Simulation summary

compound & symmetry & system & experiment & method & remark & result \\
\hline
orthorhombic ZnBeSeTe & Pmm2 & -2% biaxial strain in the (010) plane & - & r²SCAN & - & lattice constant a 3.898 Å; lattice constant b 4.057 Å; lattice constant c 5.572 Å; density 5.295 g/cm³; mean distance to the nearest neighbour 2.361 Å; shortest distance from Te to its first shell of neighbours 2.434 Å \\
tetragonal AlPdMg2 & P4/mmm & - & - & r²SCAN & - & lattice constant a 4.056 Å; lattice constant c 4.087 Å; density 4.495 g/cm³; mean distance to the nearest neighbour 2.868 Å; shortest distance from Pd to its first shell of neighbours 2.868 Å; longest distance from Pd to its first shell of neighbours 2.879 Å \\
Hf9Ni11 & I4/m & - & a = 9.801, c = 6.532 Å (polycrystal, powder XRD) & r²SCAN & - & lattice constant a 9.811 Å; lattice constant c 6.383 Å; density 12.17 g/cm³; mean distance to the nearest neighbour 2.610 Å; shortest distance from Ni to its first shell of neighbours 2.589 Å; longest distance from Ni to its first shell of neighbours 3.092 Å \\
BaMoS4 & I41/a & - & - & HSE06 & - & lattice constant a 6.457 Å; lattice constant c 16.48 Å; density 3.495 g/cm³; mean distance to the nearest neighbour 2.352 Å; shortest distance from S to its first shell of neighbours 2.174 Å; longest distance from S to its first shell of neighbours 2.174 Å \\
orthorhombic IrF4 (iridium tetrafluoride) & Fdd2 & - & a = 9.64 Å (296 K, X-ray powder diffraction, on the paper's own axes) & r²SCAN & - & lattice constant a 9.245 Å; lattice constant b 9.733 Å; lattice constant c 5.668 Å; density 6.986 g/cm³; mean distance to the nearest neighbour 1.927 Å; shortest distance from Ir to its first shell of neighbours 1.873 Å \\
tetragonal In2Pt5Sc & I4/mmm & - & - & r²SCAN & - & lattice constant a 4.138 Å; lattice constant c 15.63 Å; density 15.51 g/cm³; mean distance to the nearest neighbour 2.813 Å; shortest distance from In to its first shell of neighbours 2.802 Å; longest distance from In to its first shell of neighbours 2.929 Å \\
cubic K2TaCl6 (potassium hexachlorotantalate(IV)) & Fm-3m & - & a = 9.979 Å (cubic K2PtCl6-type, 300 K, powder XRD); K2TaCl6 (phase not stated): density 3.017 g/cm³ & r²SCAN & - & lattice constant a 9.870 Å; density 3.260 g/cm³; mean distance to the nearest neighbour 2.644 Å; shortest distance from K to its first shell of neighbours 3.490 Å; longest distance from K to its first shell of neighbours 3.490 Å \\
tetragonal Ni12Pt3Fe & P4/mmm & at 6 GPa & - & r²SCAN & - & lattice constant a 3.572 Å; lattice constant c 14.22 Å; density 12.31 g/cm³; mean distance to the nearest neighbour 2.496 Å; shortest distance from Pt to its first shell of neighbours 2.526 Å; longest distance from Pt to its first shell of neighbours 2.561 Å \\
InGa4P2Sb3 & Imm2 & - & - & r²SCAN & - & lattice constant a 4.193 Å; lattice constant b 21.19 Å; lattice constant c 5.886 Å; density 5.212 g/cm³; mean distance to the nearest neighbour 2.496 Å \\
cubic SnNi7 & Fm-3m & at 1.5 GPa & - & PBEsol & - & lattice constant a 7.140 Å; density 9.665 g/cm³; mean distance to the nearest neighbour 2.524 Å; shortest distance from Sn to its first shell of neighbours 2.524 Å; longest distance from Sn to its first shell of neighbours 2.524 Å; change in volume -0.721 % \\
alpha-nitrogen & Pa-3 & - & a = 5.66 Å (cubic, cryogenic solid) & HSE06+D3 & doubtful: two programs disagree under rev-vdW-DF2 & lattice constant a 5.546 Å \\
orthorhombic NiCoCr4B4 & Pmmm & +2% biaxial strain in the (100) plane & - & r²SCAN & - & lattice constant a 2.964 Å; lattice constant b 4.437 Å; lattice constant c 6.719 Å; density 6.932 g/cm³; mean distance to the nearest neighbour 1.968 Å; shortest distance from Co to its first shell of neighbours 1.998 Å \\